crystal; space group; method; average volume per atom [Å³/atom]; measured
hexagonal tantalum digermanide; P6222, no. 180; MACE-MPA-0 (machine-learned potential); 16.2; volume 15.79 Å³/atom (diffraction)